First-principles data

crystal	symmetry	case	lab value	theory	remark	result
Sb₃Se₄	C2/m, monoclinic	2D slab, 1L	-	BEEF-vdW	-	calculated band gap 0.0 eV
Fe₁₁Si₅ (iron silicide)	Pm3̄m, cubic	Sn_Fe (next to 8 Fe), x_Sn = 4.55%	-	PBEsol+DMFT	-	largest lasting moment of a d shell in the paramagnet 2.390 μB; largest instantaneous moment of a d shell 2.638 μB
WRuNi₂ intermetallic	I4/mmm, tetragonal	(100) facet, 7.3 Å thick film	-	r2SCAN	-	mean distance to the nearest neighbour 2.478 Å; distance between the film's outermost nuclei 5.482 Å; shortest distance between two atoms 2.456 Å
SrCaPtLi intermetallic	Cm, monoclinic	-	-	r2SCAN	-	volume 30 Å³ per atom
V3N2	R-3c	(0001) surface, 7.1 Å film	-	LDA	-	density of states within about 0.2 eV of the Fermi level 0.910 states/eV per atom
GaB3N3P	P3m1	S substituting for N (next to 1 B), 3.7% S	-	HSE06	-	calculated widest gap near the Fermi level 1.430 eV; calculated gap between filled and empty levels 0.000 eV
Ru₅Co₃Ge₂Si₆	P4mm, tetragonal	Ni_Si (site 4 of 6), x_Ni = 16.7%	-	AM05	-	density of states within about 0.4 eV of the Fermi level 0.618 states/eV per atom; spin polarisation near the Fermi level -12.63 %; largest spin moment on one atom 0.663 μB
Sr2Ir3AuGa4	C222	Ge substituting for Ga (site 1 of 3), 1 in 12	-	r2SCAN	-	density of states within about 0.4 eV of the Fermi level 0.455 states/eV per atom
NbAu₄ intermetallic	I4/m, tetragonal	(110) facet, 13.5 Å thick film	-	HSE06	doubtful: it includes the strain energy of another functional's geometry	surface energy 1.1 J/m²
LaCrF₆ (lanthanum chromium fluoride)	Fm3̄m, cubic	-	-	optB86b-vdW+U+SOC	-	calculated band gap 4.0 eV
wolframite-type indium vanadate(001) surface	-	7.4 Å thick film	-	MACE-MPA-0 (machine-learned potential)	-	surface energy 0.8 J/m²
In₃BN₄	P4̄3m, cubic	Hᵢ×, vs. pure elements, 64 atoms/cell	-	PBEsol	-	formation energy -0.5 eV
chalcopyrite magnesium silicon arsenide	-	Sb_Mg, 1 of 16 replaced	undoped MgSiAs2 (I-42d): optical gap = 1.83 eV (at an unstated temperature)	MS-B86bl	doubtful	calculated widest gap near the Fermi level 0.365 eV
Sn5HgSe6	C2/m	Ag substituting for Sn (site 1 of 3), 1 in 15	-	r2SCAN	-	density of states within about 0.4 eV of the Fermi level 0.265 states/eV per atom
Ni₄Cu₃Al intermetallic	I4/mmm, tetragonal	(100) facet, 3.6 Å thick film	-	r2SCAN	-	surface energy 2.2 J/m²
Pd₅Sn intermetallic	Cmmm, orthorhombic	Va_Pd× (site 3 of 3), simulation box of 36 atoms	-	HISS	-	density of states within about 0.4 eV of the Fermi level 0.357 states/eV per atom
SrCa5SSe3Te2	Cm	-	-	r2SCAN	-	formation energy -2.2 eV per atom
Al₂TeSeS₃	Cm, monoclinic	-	-	HSE06+D3(BJ)	-	electron effective mass 0.26 electron masses
Mg₈SiSn₃	-	(111)-cut slab, roughly 12 Å in thickness, outermost Mg sites occupied by Cd	-	HISS+SOC	-	electron affinity 3.6 eV
Hf₂Co₃Si₄ (hafnium cobalt silicide)	P2₁/c, monoclinic	Va_Co× (6-fold site), simulation box of 36 atoms	-	PBEsol	-	density of states within about 0.4 eV of the Fermi level 0.495 states/eV per atom
AlB2-type yttrium diboride(101̄1) surface	P6/mmm, hexagonal	15.9 Å thick film	bulk YB2 (P6/mmm): band gap = 0 eV (metallic, no gap)	r2SCAN	-	calculated band gap 0.0 eV
NbCuTe2	P21/m	(001) surface, 13.8 Å film	-	r2SCAN+SOC	-	density of states within about 0.2 eV of the Fermi level 0.283 states/eV per atom
TiVMoCo intermetallic	P4mm, tetragonal	(110) facet, 6.4 Å thick film	-	optB86b-vdW	-	density of states within about 0.2 eV of the Fermi level 1.371 states/eV per atom
Y8RuCu2	-	(110) film, about 10 Å thick (on the ordered crystal's own axes), with Gd for the outermost Y	-	PBEsol	-	calculated band gap 0.0 eV
Ru₂Co₂NiAl₅ intermetallic	Amm2, orthorhombic	(010) facet, 8.1 Å thick film	-	HSE06	-	density of states within about 0.2 eV of the Fermi level 0.309 states/eV per atom; spin polarisation near the Fermi level -1.50 %; largest spin moment on one atom 1.828 μB
Ca₂RuSi₂ (calcium ruthenium silicide)	C2/m, monoclinic	(001) facet, 8.8 Å thick film	-	HSE06	-	work function 3.1 eV
SrZnCdGa₂ intermetallic	C2, monoclinic	-	-	r2SCAN	-	lattice constant a 6.232 Å; lattice constant b 11.26 Å; lattice constant c 4.427 Å; density 6.172 g/cm³; mean distance to the nearest neighbour 2.745 Å; mean distance from Cd to its 4 nearest neighbours 2.699 Å
InGa₃N₂As₂(112̄0) surface	R3m, rhombohedral	5.4 Å thick film	-	HSE06	-	ionization energy 5.3 eV
YAgSe2	P212121	(001) surface, 13.6 Å film	-	r2SCAN	-	electron affinity 4.5 eV
Cs2InCl5	I4mm	Ga substituting for In, 1 in 4	-	GW (G0W0 from PBEsol)	-	calculated widest gap near the Fermi level 5.977 eV; calculated gap between filled and empty levels 5.977 eV
HfZrN2O	I4mm	-	-	TM	-	calculated smallest direct gap 2.177 eV
HfNb5C3N3	P3m1	Pb substituting for Hf, 1 in 4	-	PET-OMAD-S (machine-learned potential)	-	substitution energy 7.9 eV